Computed values

Crystal & Symmetry & Theory & Remark & top zone-centre optical mode [1/cm] & expt. \\
\hline
ordered Mg0.4Cd0.6Te0.2S0.8 & I-4m2 & r2SCAN+rVV10 & without LO-TO splitting & 365 & - \\
pyrite-type magnesium ditelluride & - & r2SCAN+rVV10 & without LO-TO splitting & 223 & - \\
Pb2Fe(CN)6 (lead ferrocyanide) & P-3 & r2SCAN+rVV10 & without LO-TO splitting & 2166 & - \\
K2NaBP2 & C2/m & r2SCAN+rVV10 & without LO-TO splitting & 1148 & - \\
perovskite gadolinium scandate & - & DFT-r2SCAN & without LO-TO splitting & 663 & highest zone-centre phonon 669 cm⁻¹ (single crystal, polarized Raman scattering at room temperature) \\
IrPTe & Pbca & DFT-r2SCAN & without LO-TO splitting & 412 & - \\
PH4Br (phosphonium bromide) & P4/nmm & r2SCAN+rVV10 & without LO-TO splitting & 2463 & - \\
silver tin telluride Ag2SnTe3 & Cmc21 & r2SCAN+rVV10 & without LO-TO splitting & 196 & - \\
barium magnesium zinc sulfide BaMgZnS3 & Cmcm & DFT-r2SCAN & without LO-TO splitting & 348 & - \\
CsCa(CO3)F & P-62m & DFT-r2SCAN & without LO-TO splitting & 1496 & - \\
strontium magnesium ruthenium oxide SrMgRu2O8 & P-3m1 & DFT-r2SCAN & has imaginary modes; without LO-TO splitting & 908 & - \\
VOF3 (vanadium oxytrifluoride) & P21/c & r2SCAN+rVV10 & without LO-TO splitting & 989 & - \\
AsSeI & P21/c & r2SCAN+rVV10 & without LO-TO splitting & 266 & - \\
Cs2ZrSe3 & Cmcm & r2SCAN+rVV10 & without LO-TO splitting & 296 & - \\
ordered CdTe0.5Se0.5 & I-42d & r2SCAN+rVV10 & without LO-TO splitting & 184 & - \\
Cd2SnSiP4 & I-4 & DFT-r2SCAN & without LO-TO splitting & 455 & - \\